According to DFT-HSE06, InSbS<sub>2</sub> (R-3m, #166) has a density of states within about 0.4 eV of the Fermi level of 0.144 states/eV per atom.
At the DFT-PBEsol level, thallium on the aluminum site (12-fold site) in ScMn<sub>4</sub>Al<sub>8</sub> (C2/m, #12) (1 out of 16) shows a density of states within about 0.4 eV of the Fermi level of 0.708 states/eV per atom.
According to DFT-HSE06, a neutral Nb-on-Mo antisite in Ta6NbMo (Cmmm) (32-atom cell) has a density of states within about 0.4 eV of the Fermi level of 1.035 states/eV per atom.
According to HLE17, a neutral silver vacancy (next to 9 Ag and 3 Cu) in Ag<sub>2</sub>CuAl<sub>2</sub> (R3m, #160) (35 atoms per supercell) has a density of states within about 0.4 eV of the Fermi level of 0.310 states/eV per atom.
According to HSE03, SrPdGe3 (I4mm) has a density of states within about 0.4 eV of the Fermi level of 0.299 states/eV per atom.
At the DFT (LDA) level, copper on the titanium site in Heusler TiCo<sub>2</sub>Al (Fm-3m, #225) (12.5% Cu doping) shows a density of states within about 0.4 eV of the Fermi level of 0.727 states/eV per atom, a spin polarisation near the Fermi level of 14.25 %, a net spin moment of the cell of 4.12 μB and a largest spin moment on one atom of 0.320 μB.
At the HSE06+D3(BJ) level, a neutral Zr vacancy (site 3 of 3) in Zr3TiSeTe7 (P3m1) (36-atom cell) shows a density of states within about 0.4 eV of the Fermi level of 0.254 states/eV per atom.
According to DFT-HSE06, a neutral H interstitial in Y2ZnIn (Fm-3m) (32-atom cell) has a density of states within about 0.4 eV of the Fermi level of 0.481 states/eV per atom.
According to OFR2, neutral hydrogen in an interstitial position in Hf<sub>2</sub>Zr<sub>3</sub>Sb<sub>3</sub> (P6<sub>3</sub>/mcm, #193) (32 atoms per supercell) has a density of states within about 0.4 eV of the Fermi level of 0.744 states/eV per atom.
According to DFT-r2SCAN, a neutral sulfur vacancy (site 1 of 2) in Y<sub>8</sub>C<sub>3</sub>NS<sub>4</sub> (R-3m, #166) (32 atoms per supercell) has a density of states within about 0.4 eV of the Fermi level of 0.205 states/eV per atom.
According to r2SCAN+rVV10, MoOI3Cl (Cm) has a density of states within about 0.4 eV of the Fermi level of 0.461 states/eV per atom.
At the DFT-HSE06 level, La<sub>3</sub>Cu (Pnma, #62) shows a density of states within about 0.4 eV of the Fermi level of 0.949 states/eV per atom.
At the rev-vdW-DF2 level, Ga substituting for Al in D019 YAl3 (P63/mmc) (1 in 18) shows a density of states within about 0.4 eV of the Fermi level of 0.325 states/eV per atom.
At the r2SCAN+SOC level, nitrogen on the oxygen site in AgCd<sub>2</sub>GaO<sub>4</sub> (I-42m, #121) (1 out of 16) shows a density of states within about 0.4 eV of the Fermi level of 0.299 states/eV per atom.
At the DFT-r2SCAN level, titanium on the tantalum site (site 1 of 2) in Ta<sub>4</sub>Mo<sub>3</sub> (R-3m, #166) (1 out of 16) shows a density of states within about 0.4 eV of the Fermi level of 0.804 states/eV per atom.
According to DFT-PBEsol, a neutral platinum vacancy (4-fold site) in Y<sub>2</sub>Pt<sub>3</sub>PdGa<sub>4</sub> (P-4m2, #115) (30 atoms per supercell) has a density of states within about 0.4 eV of the Fermi level of 0.546 states/eV per atom.
At the DFT (LDA) level, strontium on the calcium site (8-fold site) in Ca<sub>3</sub>Ir<sub>2</sub>Si<sub>4</sub> (C2/m, #12) (1 out of 9) shows a density of states within about 0.4 eV of the Fermi level of 0.416 states/eV per atom.
According to DFT-PBEsol, ruthenium on the iron site in FePd<sub>2</sub>Au (P4/mmm, #123) (1 out of 8) has a density of states within about 0.4 eV of the Fermi level of 0.755 states/eV per atom, a spin polarisation near the Fermi level of -34.24 %, a net spin moment of the cell of 26.08 μB and a largest spin moment on one atom of 3.191 μB.
According to DFT (LDA), niobium on the titanium site (site 3 of 4) in Ti<sub>4</sub>ZnGa<sub>11</sub> (P4mm, #99) (25% Nb doping) has a density of states within about 0.4 eV of the Fermi level of 0.304 states/eV per atom.
According to DFT-PBEsol, a neutral Cu vacancy in Hf2Cu2Ga (P4/mbm) (30-atom cell) has a density of states within about 0.4 eV of the Fermi level of 0.661 states/eV per atom.
According to DFT-HSE06, MnCoGe (P63/mmc) has a density of states within about 0.4 eV of the Fermi level of 0.255 states/eV per atom, a spin polarisation near the Fermi level of -5.24 % and a largest spin moment on one atom of 3.762 μB. In the lab, MnCoGe (P63/mmc) shows an ordered moment of 2.4 μB (hexagonal Ni2In-type, for Mn, NMR).
At the DFT-PBEsol level, a neutral aluminum vacancy in SrCa<sub>2</sub>Al (P4/mmm, #123) (32 atoms per supercell) shows a density of states within about 0.4 eV of the Fermi level of 0.977 states/eV per atom.
At the DFT-PBEsol level, HfZrTi<sub>2</sub>As<sub>2</sub> (Cmcm, #63) shows a density of states within about 0.4 eV of the Fermi level of 0.574 states/eV per atom, a shear modulus (Hill average) of 76.22 GPa, a Young's modulus (Hill average) of 195.9 GPa, a highest zone-centre vibration of the computed cell of 358.1 cm⁻¹, an energy of mixing from ZrTiAs and HfTiAs in the I4/mmm structure of 0.494 meV/atom and a Poisson's ratio (Hill average) of 0.285.
According to DFT-HSE06, a neutral chromium vacancy (14-fold site) in Cr<sub>8</sub>Ru (I4/mmm, #139) (27 atoms per supercell) has a density of states within about 0.4 eV of the Fermi level of 0.551 states/eV per atom.
According to vdW-DF2, a neutral O interstitial in Y6PtIn2 (P-62m) (27-atom cell) has a density of states within about 0.4 eV of the Fermi level of 1.236 states/eV per atom.
At the DFT-r2SCAN level, phosphorus on the selenium site in Ta<sub>2</sub>CrS<sub>5</sub>Se (Cm, #8) (1 out of 4) shows a density of states within about 0.4 eV of the Fermi level of 0.272 states/eV per atom, a spin polarisation near the Fermi level of -89.73 %, a net spin moment of the cell of 9 μB and a largest spin moment on one atom of 2.452 μB.
At the DFT-HSE06 level, a neutral scandium vacancy (site 3 of 3) in Sc<sub>5</sub>O<sub>2</sub> (P-1, #2) (28 atoms per supercell) shows a density of states within about 0.4 eV of the Fermi level of 0.633 states/eV per atom.
According to optB88-vdW, LaScNi<sub>2</sub>Sn<sub>2</sub> (P-3m1, #164) has a density of states within about 0.4 eV of the Fermi level of 0.661 states/eV per atom, a shear modulus (Hill average) of 42.39 GPa, a Young's modulus (Hill average) of 109.7 GPa, an elastic constant C11 of 165.3 GPa, an elastic constant C12 of 82.75 GPa and an elastic constant C13 of 51.35 GPa.
At the MS0 level, a neutral platinum-on-zirconium antisite (14-fold site) in Zr<sub>4</sub>PtCu (P4/mmm, #123) (24 atoms per supercell) shows a density of states within about 0.4 eV of the Fermi level of 0.779 states/eV per atom.
At the DFT-PBEsol level, discandium carbide (P-3m1, #164) shows a density of states within about 0.4 eV of the Fermi level of 0.825 states/eV per atom.
According to DFT-PBEsol, indium on the zinc site in CaCu<sub>8</sub>Zn<sub>4</sub> (C2/m, #12) (1 out of 8) has a density of states within about 0.4 eV of the Fermi level of 0.354 states/eV per atom.
According to DFT-PBEsol, Fe4Te3SeS4 (Cm) has a density of states within about 0.4 eV of the Fermi level of 0.582 states/eV per atom and an energy of mixing from FeSeS and FeTeS in the P2/m structure of 13.80 meV/atom.